First-principles data

DFT-r2SCAN gives CsAuO2 (Cmcm) a computed energy gap of 2.00 eV.
DFT-r2SCAN gives ThSe₂ (Pnma) a static εr of 28.0.
r²SCAN+rVV10 predicts that NaSnBr3 (P31c) has an E_form of -1.18 eV/atom.
DFT-r2SCAN predicts that Ga₂S₃ (Cm) has an E_form of -0.79 eV/atom. In the lab, Ga2S3 (Cc) shows a formation enthalpy of -122.8 kcal/mol (298 K).
DFT-HSE06 gives Cd₂P₃I (C2/c) a computed energy gap of 1.80 eV. When it is measured, the band gap is 1.74 eV (powder).
linear response in r²SCAN predicts that Li4CdB4 (P-3m1) has an electron-phonon coupling constant λ of 0.49.
DFT-r2SCAN predicts that CaSiO₃ (Cmcm) has an E_form of -3.26 eV/atom. Experimentally, CaSiO3 (phase not stated) has a formation enthalpy of -378.6 kcal/mol, or -3.284 eV/atom (298 K).
DFT-r2SCAN predicts that YNi₃B₂ (P6/mmm) (without spin polarization) has a computed energy gap of 0.00 eV.
r²SCAN+rVV10 gives RbH₂I₂Br (Imm2) a computed energy gap of 4.37 eV.
the Bethe-Salpeter equation (on r²SCAN's bands) gives RbH2AsO4 (Fdd2) (gap: G0W0) a S1 exciton binding energy (BSE) of 1.725 eV, an energy of the first bright exciton relative to the lowest singlet exciton of 124 meV, an energy spacing from the lowest singlet exciton (S1) to the first nondark one of 0.000 meV, a total oscillator strength f_tot of the first bright exciton of 0.13 per nm³, an oscillator strength of the first bright exciton along its strongest polarization direction of 0.4 per nm³ and an energy of the lowest singlet exciton relative to the lowest triplet of 502.2 meV.
r²SCAN+rVV10 gives KAgI₂ (I4/mcm) a volume of 33.4 A^3/atom.
r²SCAN+rVV10 predicts that InBi₂Te (R3̄m) has a volume of 31.4 A^3/atom.
r²SCAN+rVV10 gives Tl₂TiF₆ (P3̄m1) an E_form of -3.02 eV/atom.
DFT-r2SCAN predicts that BiO2 (P42/mnm) has a minimum ħω_p over polarizations of 3.62 eV, a solar absorption efficiency of a flat surface of 65 % and a daylight transmittance at a film thickness of 200 nm of 25 %.
DFT-HSE06 gives K₂HgO₂ (I4/mmm) a magnetization M of 0.00 μB per atom.
HSE06 with spin-orbit coupling predicts that ordered ZrNI₀.₅Cl₀.₅ (Pmm2) has an Eg,dir − Eg (HSE06+SOC) of 0.00 eV and a HSE06 band gap reduction due to spin-orbit coupling of 0.11 eV.
the Bethe-Salpeter equation (on r²SCAN's bands) predicts that TeF₅ (P1) has a S1 exciton binding energy (BSE) of 2.299 eV, an energy of the first bright exciton relative to the lowest singlet exciton of 210 meV, a total oscillator strength f_tot of the first bright exciton of 0.48 per nm³, an oscillator strength of the first bright exciton along its strongest polarization direction of 1.5 per nm³ and an energy of the lowest singlet exciton relative to the lowest triplet of 1030.8 meV.
DFT-r2SCAN predicts that V3Sn (Cmcm) has a magnetization M of 0.14 μB per atom.
r²SCAN+rVV10 predicts that CsZrBrCl₆ (P1̄) has an E_form of -1.77 eV/atom.
DFT-HSE06 gives HgCrF8 (P-1) a computed energy gap of 0.75 eV.
r²SCAN with spin-orbit coupling predicts that InSnSeCl (Pmn2₁) has a VBM spin splitting (r2SCAN) of 9 meV, a r2SCAN spin splitting at the conduction band minimum of 23 meV and a valley splitting at the valence band maximum (r2SCAN) of 0.000 meV.
DFT-HSE06 gives Ca₃NH₃ (Pm3̄m) a computed min. direct gap of 3.90 eV.
DFT-r2SCAN predicts that β-InSe has an electron density-of-states effective mass of 0.12 mₑ, an electron effective mass in the lightest direction of 0.09 mₑ, an electron effective mass in the heaviest direction of 0.15 mₑ, a splitting between the lowest and next conduction bands at the conduction band minimum of 1.29 eV, a DOS effective mass md* for holes of 0.71 mₑ and a smallest principal effective mass of holes of 0.11 mₑ. In experiments on InSe (hexagonal), the hole mass is 0.5 m_e (in the basal plane). In experiments on InSe (phase not stated), the electron mass is 0.143 m_e.
DFT-r2SCAN predicts that CsBrCl4 (P-1) has a volume of 33.3 A^3/atom.
DFT-PBEsol gives YSn2 (Cmcm) a temperature coefficient of the phonon-limited resistivity at room temperature of 0.35 % per K.
DFT-r2SCAN predicts that CaBi (P6₃/mmc) has a volume of 33.3 A^3/atom.
DFT-HSE06 gives PbI₂ (P4₂/nmc) a computed min. direct gap of 2.69 eV. In the lab, PbI2 (P-3m1) shows a band gap of 2.3 eV.
DFT-r2SCAN gives Li₄Pb₂Si₃O₁₂ (R3̄c) a volume of 12.1 A^3/atom.
DFT-r2SCAN predicts that TiNb₂O₃ (P4/mmm) has a majority-minus-minority spin polarisation of the current of 0.0 %, a lowest Drude plasma frequency in any crystal direction of 3.38 eV, a max. eigenvalue of the ωp tensor of 3.68 eV, a bulk resistivity times mean free path, ρ0λ of 22.6 10⁻¹⁶ Ω m², a ρ0λ along the optimal transport axis of 19.8 10⁻¹⁶ Ω m² and a ρλ figure of merit along the least favorable axis of 24.4 10⁻¹⁶ Ω m².
DFT-r2SCAN gives Ca₂CuAlC₂ (Ibam) an electronic dielectric constant of 12.66.
DFT-PBE gives Au₂TlBi (P6̄m2) a ρ_calc of 12.89 g/cc, a decomposition energy (negative if stable) of 8 meV per atom, a cohesive energy (E_coh) of 2.70 eV/atom and a total DOS at the Fermi energy of 0.40 per eV per atom.
DFT-PBEsol predicts that CrP₄ (C2/c) has a volume of 14.5 A^3/atom.